Simulation summary

LiAuZn2 (Fm-3m) by BEEF-vdW => net magnetic moment μ 0.00 μB per atom
δ′-NbN by GGA-PBEsol => electrical resistivity due to phonon scattering at 300 K along the least resistive direction 12.62 micro-ohm cm, maximum-to-minimum directional resistivity ratio 1.25, phonon-limited electrical resistivity at 77 K from the Ziman formula 1.00 micro-ohm cm, temperature coefficient of resistivity (TCR) due to electron-phonon scattering at 300 K 0.45 % per K, electron momentum relaxation time at 300 K (Drude model) 27.5 fs, PBEsol plasma energy 3.49 eV [measured: NbN (Fm-3m): plasma energy = 9.15 eV (film, Drude-Lorentz fit to a published dielectric function)]
Ca2Cu (Pnma) by r²SCAN => atomic volume 30.6 Å^3/atom
KInO2 (R-3m) by optB86b-vdW => net magnetic moment μ 0.00 μB per atom
Sc2(CN2)3 (R-3c) by r²SCAN => E_f -0.87 eV atom⁻¹
Na2GeS3 (Cmc21) by PBEsol, for one domain at 0 K => magnitude of d_33 along [001] 11.1 pC/N
hexagonal ZnIn2S4 (P3m1) by r²SCAN => net magnetic moment μ 0.00 μB per atom
Zn2FeTaO6 (R3) by r2SCAN+U => E_f -2.21 eV atom⁻¹
Li12CaHg (Fm-3c) by r²SCAN => ρ 1.75 g/cm3, formation energy with respect to competing phases 29 meV atom⁻¹, cohesive energy per atom 1.60 eV atom⁻¹, D(E_F) 0.46 per eV per atom
ZnC2H5Cl (Pmn2_1) by r2SCAN+rVV10 => net magnetic moment μ 0.00 μB per atom
PdBr2 (C2/c), temperature: 600, doping: 21 by r²SCAN => electron conductivity effective mass at n = 10²¹ cm⁻³ and 600 K 1.03 m₀, N_v*K* (n-type, n = 10²¹ cm⁻³, T = 600 K) 2.7, best-axis power factor S²σ at optimal electron doping at 600 K for a relaxation time of 10 fs 62.6 μW/(cm K²), hole conductivity effective mass at p = 10²¹ cm⁻³ and 600 K 3.51 m₀, p-type Fermi surface complexity factor N_v*K* (10²¹ cm⁻³, 600 K) 0.9, (S²σ)_max for hole doping along the highest-PF axis (CRTA, τ = 10 fs, T = 600 K) 34.4 μW/(cm K²)
Ra7BaPt (I4mm) by r²SCAN => logarithmic average phonon frequency ω_log in r2SCAN 4.0 meV, λ_ep⟨(ħω)²⟩ with the r²SCAN functional 3 meV²
BaHgSbH (P4/nmm) by GGA-PBEsol => temperature coefficient of resistivity (TCR) due to electron-phonon scattering at 300 K 0.35 % per K
NaAgO (Cmme) by HSE06 => computed minimum direct band gap 2.30 eV
Tl2SrI4 (I4/mmm) by r2SCAN+rVV10, harmonic => r2SCAN wavenumber of the lowest Γ-point optical phonon (negative when imaginary) 28 cm^-1, highest zone-centre mode frequency from r²SCAN, neglecting LO–TO splitting 94 cm^-1, lowest cell-doubling phonon frequency (r2SCAN, negative if imaginary) 12 cm^-1, frequency of the most unstable phonon mode from r2SCAN (negative, or 0 if all modes are stable) 0 cm^-1, highest r2SCAN phonon frequency 124 cm^-1, r2SCAN phonon frequency averaged over all modes 58 cm^-1
defect pyrochlore NaSbO3 by r²SCAN => ρ 4.74 g/cm3, formation energy with respect to competing phases 40 meV atom⁻¹, cohesive energy per atom 4.18 eV atom⁻¹ [measured: NaSbO3 (brizziite, R-3): density = 4.82 g/cm³ (specific gravity)]
CaFeO2 (P-4m2) by r2SCAN+rVV10 => atomic volume 12.2 Å^3/atom [measured: CaFeO2 (P4/mmm): volume = 12.69 Å³/atom (diffraction)]
Li2AgIn (F-43m) by isotropic Eliashberg theory in r2SCAN => superconducting transition temperature from isotropic Eliashberg theory 0.2 K
K3YF6 (Fm-3m) by r²SCAN => net magnetic moment μ 0.00 μB per atom
Y4PtAg3 (Im-3m) by GGA-PBEsol => atomic volume 22.2 Å^3/atom
β-HfNI by r2SCAN+D4 => atomic volume 20.9 Å^3/atom
BaSbO2I (Cmcm) by r2SCAN+rVV10 => E_f -2.11 eV atom⁻¹
Li2TcN3 (C2/m) by r²SCAN => computed E_g 0.00 eV
Ti2PH2 (P-3m1) by linear response in PBEsol => λ_ep 0.30